Calculated properties

ordered Mg0.5Cd0.5S(112) surface (P-4m2, tetragonal)
functional: r²SCAN
valence band maximum below the vacuum level: 6.51 eV

KNaHfGeO5 (P2_1, monoclinic)
functional: HSE
theoretical bandgap: 5.25 eV

Fe2Pd3 (R-3m, rhombohedral)
functional: r²SCAN
B_0: 177 GPa

Sn2Nb2O7 (Fd-3m, cubic)
functional: r2SCAN+rVV10
crystal density: 5.99 g/cm³
decomposition energy ΔE_d (compound minus competing phases): 142 meV atom⁻¹
E_coh per atom: 5.96 eV per atom

ScInF4 (Cmcm, orthorhombic)
functional: DD-r2SCANH with spin-orbit coupling
theoretical bandgap: 5.77 eV

MnFeSnSb2(PO4)6 (R3, rhombohedral)
functional: r2SCAN+U
crystal density: 3.85 g/cm³
decomposition energy ΔE_d (compound minus competing phases): 40 meV atom⁻¹

Y11Al23Ge2N36 (P1, triclinic)
functional: r2SCANh
theoretical bandgap: 2.37 eV

SrCdB2O5 (C2/c)
functional: r2SCAN+U, scaled to measurement
r2SCAN+U-derived photon energy of Mn(II) emission: 1.90 eV

Mg2NiPt(221) surface (Fm-3m, cubic)
functional: r²SCAN
surface energy: 1.56 J/m2

KY2CuS4(130) surface (Cmcm, orthorhombic), another cut of the same face
functional: r²SCAN
remark: may be polar
surface energy: 0.73 J/m2

NaSrScMoO6(110) surface (Pc, monoclinic)
functional: r²SCAN
surface energy: 1.11 J/m2

Ag4FeIr3(SO4)8 (C2/m, monoclinic)
functional: r²SCAN
ΔH_f: -1.15 eV per atom

Li4Sr3Mg2Sb2S4 (P-3m1, trigonal), V_S (q = 0) defect
functional: r2SCAN+rVV10
vacancy-induced Δμ_tot: 0.00 μB

Sc17Ti4Ta4C21 (P-1, triclinic)
functional: r²SCAN
crystal density: 5.26 g/cm³
decomposition energy ΔE_d (compound minus competing phases): 24 meV atom⁻¹
E_coh per atom: 6.80 eV per atom

AuRe8Te8Se8Cl31 (P1, triclinic)
functional: HSE06+D3
net spin moment: 0.00 μB per atom

theta-CuAl2 (I4/mcm, tetragonal)
functional: r²SCAN
shear modulus: 43 GPa
elastic modulus: 114 GPa
measured: shear modulus 41.4 GPa (4.2 K, ultrasonic pulse-echo), Young's modulus 105 GPa (body-centred tetragonal)